{"compound": "Ga2TeSe2", "space_group": "I4_1md", "system": "point defect Te_i", "method": "HSE06", "remark": "further charges may be stable", "(2+/0) level relative to the valence band maximum [eV]": 0.37, "(2+/0) level's depth below the conduction band minimum [eV]": 2.15, "(0/2-) level relative to the valence band maximum [eV]": 2.42, "(0/2-) level's depth below the conduction band minimum [eV]": 0.11}
{"compound": "zinc-blende GaAs", "system": "Zn_Ga-Va_Ga associate", "method": "HSE06", "remark": "Zn_Ga–v_Ga can rearrange into a lower defect; another spin is within 0.1 eV", "spin magnetic moment in the -2 charge state [μ_B]": 0}
{"compound": "Cu4SnP10", "space_group": "R3m", "system": "C on P's site, site 3a at 0 0 0.87, in the growth that favours it most", "method": "r²SCAN with HSE06 band edges", "formation energy at the VBM for charge state +1 [eV]": 2.86, "formation energy at the VBM for charge state 0 [eV]": 2.47, "formation energy at the VBM for charge state -1 [eV]": 2.49}
{"compound": "delafossite AlCuO2", "space_group": "R-3m", "system": "(01-12)-oriented surface, O termination above CuAl, from the bulk band edges", "method": "r2SCAN", "E_vac − E_VBM [eV]": 5.03}
{"compound": "pentlandite-type RuCo8S8", "method": "r2SCAN", "distance between the nearest cobalt and sulfur atoms [Å]": 2.12, "distance between the nearest ruthenium and sulfur atoms [Å]": 2.36}
{"compound": "SrGeTeO6", "space_group": "P312", "system": "point defect Sb_Ge, optimal growth conditions for forming the defect", "method": "r²SCAN with HSE06 band edges", "remark": "further charges may be stable", "formation energy at the VBM for charge state +1 [eV]": -2.91, "formation energy at the VBM for charge state -1 [eV]": 6.42}
{"compound": "ZnAu3Mg2", "space_group": "P4/mmm", "system": "(100)-oriented surface, a half layer of Au termination above Mg2Zn", "method": "r2SCAN", "directionally averaged tensile surface stress [N/m]": 1.1}
{"compound": "gamma-Si3N4", "system": "point defect Si_N", "method": "HSE06", "(0/-) level's depth below the conduction band minimum [eV]": 1.27}
{"compound": "HoAu2", "space_group": "I4/mmm", "system": "(101) surface, ending in Au over Ho", "method": "r2SCAN", "work function [eV]": 4.52}
{"compound": "Pt3Ba2O8", "space_group": "C2/m", "method": "r2SCAN", "distance between the nearest platinum and oxygen atoms [Å]": 2.01, "distance between the nearest barium and oxygen atoms [Å]": 2.51}
{"compound": "GaCuTeS", "space_group": "Cc", "system": "point defect F_S, optimal growth conditions for forming the defect", "method": "r²SCAN with HSE06 band edges", "formation energy at the VBM for charge state +1 [eV]": 0.89, "formation energy at the VBM for charge state 0 [eV]": 1.97, "formation energy at the VBM for charge state -1 [eV]": 2.57}
{"compound": "SnSrO3", "space_group": "Imma", "method": "r2SCAN", "atomic volume [A^3/atom]": 13.3, "experiment": "SnSrO3 (Pnma): volume 13.07 Å³/atom (diffraction)"}
{"compound": "HgCu2SiTe2Se2", "space_group": "C2", "system": "(001)-oriented surface, a half layer of Hg termination above Te", "method": "r²SCAN+rVV10", "γ_avg [J/m2]": 0.49, "mean tensile surface stress averaged over in-plane directions [N/m]": 0.3}
{"compound": "Ti3Ca2O8", "space_group": "C2/m", "system": "point defect N_O, 4i site at (0.1, 0, 0.41)", "method": "r²SCAN with HSE06 band edges", "remark": "further charges may be stable", "emission linewidth at 300 K for electron capture by the 0 charge state [eV]": 0.73}
{"compound": "Zn4O9As2", "space_group": "P2_1/c", "system": "point defect Zn_i", "method": "r²SCAN with HSE06 band edges", "remark": "further charges may be stable", "number of unpaired electrons per defect of charge +2": 0.00, "number of unpaired electrons per defect of charge +1": 1}
{"compound": "GeP2Se6", "space_group": "R3", "method": "HSE06", "computed band gap energy Eg of the free-standing monolayer [eV]": 1.40}